FePtNi (space group P3m1, #156), +3% biaxial strain parallel to (0001), zero out-of-plane strain | LDA | total magnetic moment per atom: 1.25 μ_B/atom
Zr$_2$Ni$_2$ZnGe (space group Amm2, #38) | PBE | total magnetic moment per atom: 0.14 μ_B/atom
Fe$_2$Co$_2$N (space group P4/mmm, #123), under biaxial strain of -3.6% in the (001) plane | WC | total magnetic moment per atom: 1.45 μ_B/atom
Ni$_6$MnO$_8$ (space group R$\bar{3}$m, #166), under biaxial strain of +1% in the (0001) plane | PBE (remark: doubtful) | total magnetic moment per atom: 0.20 μ_B/atom
TiVO$_4$ (space group Pmn2$_1$, #31) | AM05 | total magnetic moment per atom: 0.16 μ_B/atom
MnFeTe$_2$ (space group P$\bar{3}$m1, #164), +1% biaxial strain parallel to (0001), zero out-of-plane strain | r2SCAN+rVV10 | total magnetic moment per atom: 1.26 μ_B/atom
Mn2FeCo (space group P4mm), +1.5% biaxial strain in the (110) plane, other dimensions held | PBE | total magnetic moment per atom: 1.71 μ_B/atom
FeCoB2 (space group Pmn21), +1.5% biaxial strain in the (001) plane | PBE | total magnetic moment per atom: 0.29 μ_B/atom
Ag$_2$CoInF$_7$ (space group Imma, #74) | PBE+U | total magnetic moment per atom: 0.27 μ_B/atom
NiAs-type CrTe (space group P63/mmc), +2.4% biaxial strain in the (11-20) plane, other dimensions held | LDA | total magnetic moment per atom: 1.86 μ_B/atom [measured: unstrained CrTe (NiAs-type hexagonal, P63/mmc): saturation moment per atom = 1.15 μB (2 K, vibrating sample magnetometry)]
MnTe (manganese(II) telluride) (space group I$\bar{4}$m2, #119), under an applied pressure of 6 GPa | HSE06 | total magnetic moment per atom: 0.00 μ_B/atom
IrCo$_3$ (space group Cmc2$_1$, #36), +1.6% biaxial strain parallel to (001), zero out-of-plane strain | PBE | total magnetic moment per atom: 1.37 μ_B/atom
TaNiAl$_2$ (space group I4/mmm, #139), in the TaNiGa$_2$ lattice | PBE | total magnetic moment per atom: 0.00 μ_B/atom
Mg$_2$MnSe$_3$ (space group C2/m, #12), under biaxial strain of -1% in the (100) plane | LDA | total magnetic moment per atom: 0.00 μ_B/atom
O3-type NaRuO$_2$, -4.5% axial strain in the [0001] direction | RPBE | total magnetic moment per atom: 0.25 μ_B/atom
monoclinic PtSe<sub>4</sub>V (space group C2/m, monoclinic), (100) in-plane biaxial strain of -0.8% | RPBE | total magnetic moment per atom: 0.20 μ_B/atom
FeCoPd (space group Pmm2, #25), in the FeCoNi lattice | PBE | total magnetic moment per atom: 1.51 μ_B/atom
Ni (nickel) | PW91 | total magnetic moment per atom: 0.63 μ_B/atom [measured: saturation moment per atom = 0.606 μB (at absolute zero)]
Re3Mn3In2C2 (space group P4mm), +1% biaxial strain in the (110) plane, other dimensions held | PBEsol (remark: not the ground state) | total magnetic moment per atom: 0.73 μ_B/atom
SrLaFeTiO$_6$ (space group F$\bar{4}$3m, #216) | SCAN | total magnetic moment per atom: 0.50 μ_B/atom
VPt$_3$Se$_8$ (space group P$\bar{3}$m1, #164), uniaxial [1$\bar{1}$00] strain of +2%, laterally clamped | PBE | total magnetic moment per atom: 0.14 μ_B/atom
CuCoMnF6 (space group P-31c) | PBE+U | total magnetic moment per atom: 0.11 μ_B/atom
K$_3$MoF$_6$ (potassium hexafluoromolybdate(III)) (space group Fm$\bar{3}$m, #225), under an applied pressure of 10 GPa | LDA | total magnetic moment per atom: 0.30 μ_B/atom
Fe$_3$Co$_2$ (space group I4/mmm, #139) | PBEsol | total magnetic moment per atom: 2.26 μ_B/atom
Mn$_3$Zn$_2$In (space group P4/mmm, #123), in the Mn$_3$Zn$_2$Al lattice | revPBE | total magnetic moment per atom: 1.37 μ_B/atom
MnCo$_6$Pt (space group P4/mmm, #123) | r2SCAN (remark: doubtful) | total magnetic moment per atom: 0.45 μ_B/atom
Ru3Co (space group Imm2), -1.5% uniaxial strain along [010] | LDA | total magnetic moment per atom: 0.07 μ_B/atom
cubic perovskite rubidium manganese trifluoride (space group Pm$\bar{3}$m, #221), +3% axial strain in the [110] direction | r2SCAN | total magnetic moment per atom: 0.00 μ_B/atom
EuMo2Fe10 (space group Immm) | PBE+U | total magnetic moment per atom: 0.88 μ_B/atom
Co$_2$V$_4$O$_{13}$ (space group C2/m, #12) | PBE+U | total magnetic moment per atom: 0.00 μ_B/atom
TiF$_3$ (titanium(III) fluoride), 2D sheet, under an in-plane biaxial strain of -1% | HSEsol | total magnetic moment per atom: 0.25 μ_B/atom
NiIBr, sheet, +4% biaxial strain in its plane | PBEsol+U | total magnetic moment per atom: 0.67 μ_B/atom